DFT results

[r2SCAN] Na3SiTe3 (C2/m): CBM effective mass = 0.42 m_e
[mTASK] Na2PtC6N6 (P-31m), (0001) in-plane biaxial strain of +1% (remark: doubtful): CBM effective mass = 4.79 m_e
[r²SCAN+D3(BJ)] CBr2Se4 (Pna2_1), +1.5% uniaxial deformation along [010], cell otherwise fixed (remark: doubtful: it relaxed to a cell whose proportions differ from the given one's by over 8%): CBM effective mass = 0.53 m_e
[mBJ] Au2CdSiS3Se (Cm): CBM effective mass = 0.63 m_e
[GLLB-SC] K2CdSnI6 (R3), (0001) in-plane biaxial strain of +2%: CBM effective mass = 0.37 m_e
[r2SCAN] BaSrTl4Te4 (P2/m): CBM effective mass = 0.42 m_e
[PBEsol] Ba2HfZrF12 (C222) (remark: doubtful): CBM effective mass = 7.44 m_e
[rVV10] C16H4Cl4N4 (P-1), 4 GPa: CBM effective mass = 1.20 m_e
[HSE06] K7In5Sb4O16 (P2) (remark: doubtful): CBM effective mass = 1.43 m_e
[PBEsol] CdZnSSe (R3m), under +2.25% shear between [1-100] and [0001]: CBM effective mass = 0.10 m_e
[HSE06] KAuSe (P4/nmm): CBM effective mass = 0.13 m_e
[r²SCAN+rVV10] SnC2N2Se2 (P-1): CBM effective mass = 1.19 m_e
[HSE12] NaLiZnS2 (P3m1), (0001) in-plane biaxial strain of +1.5%: CBM effective mass = 0.23 m_e
[PBEsol] Sr2BiSbO2Te3 (Cm) (remark: doubtful): CBM effective mass = 0.32 m_e
[r2SCAN] Al5NPAs3 (Imm2): CBM effective mass = 0.25 m_e
[r2SCAN] Cu4In2Al2S6TeSe (P1): CBM effective mass = 0.18 m_e
[TM] ZnCN2 (R-3m): CBM effective mass = 0.70 m_e
[SG4] ZnTe (P6_422), ε_biax = -3% in the (10-10) plane, all other strains zero (remark: doubtful): CBM effective mass = 0.07 m_e; vs expt.: unstrained ZnTe (F-43m): electron mass = 0.13 m_e
[r²SCAN+D4] C6H8N2O2 (P2_1/c), (001) in-plane biaxial strain of +2.4% (remark: doubtful: the cell may not be fully relaxed): CBM effective mass = 2.83 m_e
[PBEsol] MgHg4Zn2S7 (Imm2): CBM effective mass = 0.06 m_e
[TASK] TeSe3O (P1), (001) in-plane biaxial strain of +1.5%: CBM effective mass = 1.10 m_e
[HSE06] cubic AlN (F-43m), under +1.5% shear between [110] and [001] (remark: doubtful): CBM effective mass = 0.36 m_e
[PBEsol] Bi2O3 (P-421c), +0.5% biaxial strain in the (001) plane: CBM effective mass = 0.30 m_e
[r2SCAN] YGaBr6 (Fm-3m): CBM effective mass = 0.28 m_e
[PBEsol] YAgSe2 (C2/m): CBM effective mass = 0.94 m_e
[HSE06+D3] SnPt2S3Se3 (P3m1), (0001) in-plane biaxial strain of -0.8%: CBM effective mass = 0.47 m_e
[TASK] NaLi2YP2 (P-3m1): CBM effective mass = 0.46 m_e
[r2SCAN] BaSrCl4 (P4/mmm), ε_biax = +2.4% in the (110) plane, all other strains zero: CBM effective mass = 0.51 m_e
[PBEsol] BaTl2Se2O8 (R-3m), under +3.6% shear between [0001] and [11-20]: CBM effective mass = 0.57 m_e
[LDA] C12H8AgN5O3 (C2) (remark: doubtful): CBM effective mass = 2.58 m_e
[r2SCAN] C4H12CuN2O4 (P2_1/c), 1 GPa: CBM effective mass = 4.57 m_e
[r²SCAN+rVV10] As2STe2 (R-3m): CBM effective mass = 0.10 m_e